formula, space group, system, lab value, functional, remark, net magnetic moment μ [μ_B/atom]
inverse Heusler Mn2CoAl, F-43m, -, net moment 0.482 μB/atom (on a polycrystal), PBE, doubtful, 0.50
Ni2Fe, #139, +2.4% biaxial strain in the (001) plane, "unstrained Ni2Fe (alloy, Fm-3m): saturation moment per atom 1.444 μB (2 K, SQUID)", PBEsol, -, 1.27
SrNi3V4O12, P-1, -, -, r2SCAN, -, 0.10
Li2MnO2F, Cc, -2% biaxial strain in the (001) plane, -, r2SCAN, -, 0.67